crystal	symmetry	case	functional	result	experiment
Ti₄MoN₅	R3̄m, #166	+3% strain along the [0001] axis, no transverse cell relaxation	PBEsol	⟨d_NN⟩ 2.121 angstrom; d_min(N–first shell) 2.101 angstrom; longest N bond length in the first coordination shell 2.189 angstrom	-
In₂AlP₃	P3m1, #156	-	WC	computed smallest direct gap 0.954 eV	-
cubic PbZrO₃	-	-	SevenNet-l3i5 (machine-learned potential)	E_f -2.38 eV per atom	-
CdSnO₃	R32, #155	at a pressure of 5 GPa	r2SCANh	computed smallest direct gap 2.187 eV	CdSnO3 (Pnma) at ambient pressure: optical gap = 3.0 eV (at an unstated temperature)